| crystal | symmetry | system | functional | cell volume per atom [A^3/atom] | experimental value |
|---|---|---|---|---|---|
| WMn2B4 | Immm | - | r²SCAN | 8.5 | - |
| SmAuSn | P6_3mc | - | r²SCAN | 24.3 | - |
| Tm3AsS2 | Immm | - | r²SCAN | 21.0 | - |
| ordered AlAs0.5P0.5 | P-4m2 | - | r²SCAN | 21.7 | - |
| TiNb2O6 | Pmn21 | - | r²SCAN | 11.3 | - |
| MgRu2P | Cmcm | without spin polarization | r²SCAN | 14.0 | - |
| CaFe3O5 | Cmcm | - | r2SCAN+U | 10.7 | volume 10.62 Å³/atom (diffraction) |
| Sc4ON3 | Cmmm | - | r²SCAN | 11.2 | - |
| AgGaTeS | Cc | - | r2SCAN+rVV10 | 25.3 | - |
| CdSb2F8 | C2/c | - | optB86b-vdW | 14.8 | - |
| NaLaTiO4 | P4/nmm | - | r²SCAN | 13.2 | - |
| Fe9Co7 | Pm-3m | - | r²SCAN | 11.4 | - |
| ScInTe3 | C2/m | - | HSEsol | 32.3 | - |
| Ba3Sc(CO3)F7 | Cmcm | - | r²SCAN | 15.4 | volume 15.43 Å³/atom (diffraction) |
| Cs3LaBi2O6 | P-3m1 | - | r2SCAN+rVV10 | 23.5 | - |
| ordered Hg0.25Cd0.75S | P-43m | - | HSE06 | 25.6 | - |
| AlSe | R3m | - | r2SCAN+rVV10 | 25.0 | - |
| Ho5Ni2Te2 | Cmcm | without spin polarization | HSE06 | 25.9 | - |
| NaCu2Te2 | P-3m1 | - | r2SCAN+rVV10 | 23.1 | - |
| RbCaSb | P4/nmm | - | r²SCAN | 41.1 | - |
| ZnTi6N4 | Cmcm | - | r²SCAN | 11.2 | - |
| perovskite YScO3 | - | - | PBE0 | 12.2 | - |
| Ba7B4S13 | C2/c | - | HSE06 | 26.2 | volume 25.84 Å³/atom (diffraction) |
| HfTa2Te6 | C2/m | - | r2SCAN+rVV10 | 28.2 | - |
| Fe7Ti5O18 | P1 | - | r2SCAN+U+rVV10 | 10.4 | - |
| Ti8C4N3 | C2/m | - | PBEsol | 10.2 | - |
| MnFe6Co2 | C2/m | - | r²SCAN | 11.7 | - |
| CdHfO3 | Pnma | - | r²SCAN | 12.4 | - |
| La5B2O2N4 | C2/m | - | PBEsol | 14.8 | - |
| Ta2Be3Zn | R-3m | - | r2SCAN+rVV10 | 12.2 | - |
| beta-Ag3VO4 | - | - | r2SCAN+rVV10 | 14.9 | Ag3VO4 (C2/c): volume 14.55 Å³/atom (153 K, diffraction) |
| Ni4CuAl3 | P4/mmm | - | r²SCAN | 11.5 | - |